First-principles data

When Rh2LaB2C (No. 139) is calculated with phonons alone in r2SCAN, at 300 K, the electron λ_mfp (300 K, r2SCAN, any SOC correction applied) is 10.0 nm and the intrinsic (phonon-limited) resistivity ρ at 300 K is 15.79 μΩ cm.

When Sb3Te2 (R-3m) is calculated with r2SCAN+rVV10, the magnetic moment is 0.0 Bohr magnetons per atom.

When HoAgS2 (holmium silver sulfide) (No. 96) is calculated with r2SCANh, the atomic volume is 22 Å³ per atom. In experiments on HoAgS2 (P21), the volume is 21.78 Å³/atom (diffraction).

We ran r2SCAN+rVV10, harmonic on Ca3MgTe4 (calcium magnesium telluride) (No. 65) and found that its one-dimensional root-mean-square displacement of tellurium at 298 K from dispersion-corrected r2SCAN is 0.1016 Å.

When LuCu2 intermetallic (No. 139) is calculated with DFT-r2SCAN, the density ρ is 10.23 g cm⁻³, the decomposition energy (negative if stable) is 64 meV atom⁻¹, the cohesive energy is 4.23 eV/atom and the DOS at EF is 0.34 per eV per atom.

We ran DFT-HSE06 on ZnAg2SiSe4 (No. 82) and found that its atomic volume is 24 Å³ per atom.

We ran DFT-r2SCAN on Ti4WC4N (R-3m) and found that its density ρ is 7.25 g cm⁻³, its decomposition energy (negative if stable) is 51 meV atom⁻¹, its cohesive energy is 7.19 eV/atom and its DOS at EF is 0.33 per eV per atom.

When GaMg2PN4 (No. 31) is calculated with DFT-HSE06, the magnetic moment is 0.0 Bohr magnetons per atom.